orthorhombic Pd6Cu5Ge in Cmmm, (010) facet, t_film = 12.6 Å; HSE06; calculated bandgap 0.00 eV
orthorhombic InGaNSb in Pmn2_1, (100) facet, t_film = 9.6 Å; HISS; calculated bandgap 1.19 eV
tetragonal CuGaAl in P4/nmm, (100) facet, t_film = 4.1 Å; r²SCAN; calculated bandgap 0.00 eV
wurtzite-stannite Cu2HgGeS4 in Pmn21; r²SCAN0; calculated bandgap 2.08 eV [experimental value: band gap 1.6 eV (high-temperature orthorhombic)]
SrMgAg5, (100) slab, ≈7 Å thick, Ag → Cu substitution at the outermost Ag sites; HSE06; calculated bandgap 0.00 eV
ZrTi3Ge2 in I4mm, (100) surface, 5.6 Å film; HSE06; calculated bandgap 0.00 eV
rhombohedral cesium tribromide (CsBr3) in R-3m; HSE06; calculated bandgap 3.31 eV
Ag7Cu in Cmmm, (100) surface, 19.4 Å film; HSE06; calculated bandgap 0.00 eV
tetragonal ScZrRuCo in P4mm; PBEsol; calculated bandgap 0.00 eV
Cd2SSe in I-42d, (110) surface, 4.2 Å film; r²SCAN; calculated bandgap 2.39 eV
monoclinic Ga2AlAsSe3 in Cm, (010) facet, t_film = 5.8 Å; HSE12 (remark: doubtful: the cell's symmetry or starting geometry may have kept it from a lower structure); calculated bandgap 1.64 eV
tetragonal HfIr5Al4 in P4/mmm, (110) facet, t_film = 4.2 Å; r²SCAN; calculated bandgap 0.00 eV
monoclinic LaYMo2N6 in Pm; HSE06; calculated bandgap 2.28 eV
orthorhombic ZrTaC2 in Pmmn, (010) facet, t_film = 6.8 Å; PBEsol; calculated bandgap 0.00 eV
monoclinic Cd4Pt4Si3Ge in Pm; r²SCAN+rVV10; calculated bandgap 0.00 eV
SnGe2 in I41/amd, (001) surface, 9.0 Å film, hydrogen-capped; r²SCAN; calculated bandgap 0.72 eV
Ga2Al3As5 in Cm, (010) surface, 8.0 Å film; HSE03; calculated bandgap 1.59 eV
cubic Mg3Ga in Pm-3m, (111) facet, t_film = 5.0 Å; r²SCAN-L; calculated bandgap 0.00 eV
orthorhombic MnCoAlB2 in Amm2, (010) facet, t_film = 8.7 Å; HSE06; calculated bandgap 0.00 eV
tetragonal Ti2Pt2GaSb in I-42d; HSE12s; calculated bandgap 1.25 eV
tetragonal MnNi2Al3 in P4/mmm, (110) facet, t_film = 4.0 Å; HSE06; calculated bandgap 0.00 eV
orthorhombic Ga8S8TeSe3 in Pmm2; evGW0@r²SCAN; calculated bandgap 3.91 eV
orthorhombic Cs2Cu2SSe in Amm2, (010) facet, t_film = 8.0 Å; r²SCAN; calculated bandgap 0.50 eV
orthorhombic trimanganese silicide (Mn3Si) in Pmmn, (001) facet, t_film = 4.2 Å; PBEsol+DMFT; calculated bandgap 0.00 eV [experimental value: bulk Mn3Si (Fm-3m): band gap 0 eV (a metal, no gap)]
tetragonal K4AgCl5 in I4, (100) facet, t_film = 4.8 Å; PBEsol+D3; calculated bandgap 3.06 eV
orthorhombic Ca4BiAsO in Cmcm; PBEsol; calculated bandgap 0.88 eV
Rb2CoF6 in Fm-3m; rSCAN; calculated bandgap 0.82 eV
HfTa2Ge2 in P4/mbm; PBEsol; calculated bandgap 0.00 eV
Ag2HgSiSe4 in I-42m, (100) surface, 11.7 Å film; HSE06; calculated bandgap 1.61 eV
monoclinic W2Mo3S10 in Cm, two-dimensional structure, 1-layer; HISS+SOC; calculated bandgap 2.11 eV [experimental value: Mo0.6W0.4S2 (alloy, P63/mmc): optical gap 1.83 eV (film, 5.2 nm, A exciton peak in optical transmission)]
KNa2P in Pmmn, (010) surface, 16.0 Å film; r²SCAN+D3(BJ); calculated bandgap 0.79 eV
tetragonal Sc4In2O in I4/mmm; v2-sregTM; calculated bandgap 0.00 eV